Calculated properties

Crystal	Symmetry	expt.	Functional	Calculated direct gap Eg^dir [eV]
chromic oxide	R-3c	Cr2O3 (corundum, R-3c): smallest direct gap = 3.2 eV (film, 300 K, UV-Vis-IR absorption)	optB88-vdW	1.64